Simulation summary

At the PET-OMat-S (machine-learned potential) level, Ti2WMoC4 [C2/m] shows a volume of 10.3 Å³ per atom.
At the r2SCAN+D3(BJ) level, AgNCO [Cmcm] (at 2 GPa) shows a volume of 13.4 Å³ per atom.
According to r²SCAN, LiGaCl4 [I-4] (at 2 GPa) has a volume of 22.8 Å³ per atom.
At the PET-OMat-S (machine-learned potential) level, V₄Zr [I4/m, No. 87] shows a volume of 15.4 Å³ per atom.
According to r²SCAN, AuGaCl₄ [I4̄, No. 82] has a volume of 27.7 Å³ per atom.
According to PBEsol, ordered InP₀.₂₅As₀.₂₅Sb₀.₅ [Aem2, No. 39] has a volume of 30.5 Å³ per atom.
According to PBEsol, As₂S₂Se [Immm, No. 71] has a volume of 21.2 Å³ per atom.
At the PET-OMat-S (machine-learned potential) level, NbRuO₄ [Cmmm, No. 65] shows a volume of 11.5 Å³ per atom.
According to r²SCAN, YGaO₃ [R3c, No. 161] has a volume of 11.3 Å³ per atom.
At the PET-OMAD-S (machine-learned potential) level, Cu₂CdSiSe₂Te₂ [Fmm2, No. 42] (-1.5% (100) biaxial strain) shows a volume of 24.2 Å³ per atom.
At the PBEsol level, CsRb₂ReO₄ [P4̄2c, No. 112] shows a volume of 21.6 Å³ per atom.
At the PET-OMat-S (machine-learned potential) level, Au5AgSb [P4/mmm] (-1.5% biaxial strain in the (100) plane) shows a volume of 20.1 Å³ per atom.
According to PET-MAD-S 1.6 (machine-learned potential), Cs2MgSnTe4 [I-42m] has a volume of 39.9 Å³ per atom.
At the GFN1-xTB (tight binding) level, GeC [P3m1, No. 156] (under 6 GPa) shows a volume of 12.0 Å³ per atom.
At the r²SCAN level, Li₇TaO₆ [R3, No. 146] (-0.5% (101̄0) biaxial strain) shows a volume of 9.1 Å³ per atom.
At the MACE-MPA-0 (machine-learned potential) level, Ag2Cr2SnS6 [C2/m] (C2/m order with 67% unlike pairs) shows a volume of 22.7 Å³ per atom.
At the SevenNet-0+D3(BJ) (machine-learned potential) level, TiN₂O₆F₂ [P3̄m1, No. 164] shows a volume of 11.7 Å³ per atom.
According to r2SCAN+D3(BJ), N [Immm, No. 71] (under 1.5 GPa) has a volume of 16.3 Å³ per atom.
According to r²SCAN, Be12V [I4/mmm] has a volume of 8.3 Å³ per atom.
At the r²SCAN level, In₅Te₆ [C2/m, No. 12] (-3% (010) biaxial strain) shows a volume of 30.1 Å³ per atom.
According to MS-PBEl, LuGe [Cmcm] has a volume of 20.8 Å³ per atom.
According to r²SCAN, Fe₂P₂O₇ [C2/m, No. 12] (uniaxial strain ε = -0.5% along [010]) has a volume of 10.9 Å³ per atom. Experimentally, unstrained Fe2P2O7 (P21/c) has a volume of 10.37 Å³/atom (296 K, diffraction).
According to PBEsol, Zr2S3 [C2/m] (-1.5% uniaxial strain along [100]) has a volume of 19.5 Å³ per atom.
According to PET-OMat-S (machine-learned potential), ordered Mg₀.₂₅Hg₀.₇₅S₀.₂₅Te₀.₇₅ [Amm2, No. 38] has a volume of 33.7 Å³ per atom.
At the r²SCAN level, NbCrIr₆ [P4/mmm, No. 123] shows a volume of 14.4 Å³ per atom.
At the PBEsol level, CmPd₃ [Pm3̄m, No. 221] shows a volume of 17.1 Å³ per atom.
According to r²SCAN, Sr2Ag2MnO2Se2 [I4/mmm] has a volume of 18.7 Å³ per atom.
At the OFR2 level, Sc₅Ag₄Al [P4/mmm, No. 123] shows a volume of 19.4 Å³ per atom.
At the r²SCAN level, cubic Na₃SbSe₄ shows a volume of 26.1 Å³ per atom. Measurements on it find a volume of 26.38 Å³/atom (diffraction).
At the r²SCAN level, Ba₄Si₃O₁₀ [I4/mmm, No. 139] shows a volume of 12.1 Å³ per atom.
At the SevenNet-l3i5 (machine-learned potential) level, CoPt3Fe4 [C2/m] shows a volume of 13.4 Å³ per atom.
At the MACE-MPA-0 (machine-learned potential) level, Rb₂MnBr₄ [I4/mmm, No. 139] (remark: not the ground state) shows a volume of 36.3 Å³ per atom.